Calculated properties

perovskite MnNdO$_3$ was studied in r²SCAN+U, where its electrons per atom (filled shells, Nd 5d) equals 1.2, its band centre from the valence band top (filled shells, Nd 5d) equals -4.21 eV, its electrons per atom (filled shells, Mn 3d) equals 4.9, its band centre from the valence band top (filled shells, Mn 3d) equals -4.24 eV, its electrons per atom (filled shells, O 2p) equals 5.0 and its band centre from the valence band top (filled shells, O 2p) equals -3.73 eV. Within DFT (r2SCAN), GdRbF$_4$ (space group P4/mmm, no. 123) is found to have a formation energy of -3.92 eV/atom. CaLi$_2$GeCl$_6$ (space group C2/c, no. 15) was studied in r²SCAN+rVV10, where its calculated least direct gap equals 4.53 eV. Al$_2$AgCu (space group Cmcm, no. 63) was studied in DFT (r2SCAN), where its formation energy equals -0.08 eV/atom. Within DFT (r2SCAN), Cr$_4$HfSc (space group F222, no. 22) is found to have a mean Bader charge (Sc) of 1.45 e, a mean Bader charge (Hf) of 0.90 e and a mean Bader charge (Cr) of -0.59 e. Cs3NaU2Te6 (space group C2/m) was studied in r²SCAN+rVV10, where its magnetisation equals 0.097 T and its spin polarisation at Fermi level equals 100 %. Nb$_5$Ta$_3$ (space group P4/mmm, no. 123) was studied in DFT (r2SCAN), where its states at the Fermi level equals 1.40 per eV per atom. Within DFT (r2SCAN), FeCrLaC$_2$ (space group I$\bar{4}$m2, no. 119) is found to have a width of hyperbolic range of 0.00 eV and a mean interband ε2 from 800 to 2500 nm of 31. Within DFT (r2SCAN), BaMgH3F (space group Cmcm) is found to have a formation energy of -1.36 eV/atom. YbGa2Ge3 (space group Cmc21) was studied in DFT (r2SCAN), where its plasma frequency equals 1.16 eV, its rms Fermi velocity equals 2.49 ×10⁵ m/s, its resistivity times mean free path equals 100 ×10⁻¹⁶ Ω m², its lowest plasma frequency equals 0.76 eV, its highest plasma frequency equals 1.49 eV and its resistivity times mean free path along best axis equals 69.8 ×10⁻¹⁶ Ω m². Within DFT (r2SCAN), InBa$_2$F$_7$ (space group P2$_1$/c, no. 14) is found to have a mean electron effective mass of 0.63 m_e. Within DFT (r2SCAN), Zr (space group Ibam, no. 72) (remark: metallic, and in good metals electrons carry most of the heat) is found to have a bulk over shear modulus of 3.15, a longitudinal sound speed of 4.45 km/s, a transverse sound speed of 2.10 km/s, a mean sound speed of 2.36 km/s, a Debye temperature of 246 K and a minimum lattice thermal conductivity of 0.59 W/(m K). In the lab, Zr (P63/mmc) shows a mean speed of sound of 2.692 km/s (polycrystal, 298 K, Debye average of ultrasonic velocities). In the lab, Zr (hexagonal, P63/mmc) shows a longitudinal speed of sound of 4.65 km/s (298 K) and a transverse speed of sound of 2250 m/s (298 K). In the lab, Zr (phase not stated) shows a Debye temperature of 291 K (low temperature limit). Sn$_3$AgSe$_6$ (space group R3, no. 146) was studied in r²SCAN+rVV10, where its elastic constant (C15) equals 0.7 GPa. Ir$_2$MnMg (space group P4/mmm, no. 123) was studied in DFT (r2SCAN), where its formation energy equals -0.40 eV/atom. MgK$_3$Cs$_3$F$_8$ (space group R$\bar{3}$m, no. 166) was studied in DFT (r2SCAN), where its mean electron effective mass equals 0.71 m_e. Within DFT (r2SCAN), RuCo$_2$Y$_2$ (space group C2/c, no. 15) is found to have a formation energy of -0.16 eV/atom.